crystal  symmetry  system  experiment  theory  theoretical band gap [eV]
Pb2KCl5  P2_1/c  -  band gap 4.79 eV (monoclinic)  rVV10  3.49
chalcopyrite AlCuSe2  I-42d  at the r²SCAN equilibrium geometry  band gap 2.7 eV  TASK  2.34
wurtzite-derived Zn2PN3  -  -  band gap 3.8 eV (powder, 295 K, diffuse reflectance)  HSE06+D3  4.35
cubic Si3N4  -  -  band gap 4.8 eV (cubic spinel, powder, soft X-ray absorption and emission spectroscopy)  LAK  4.42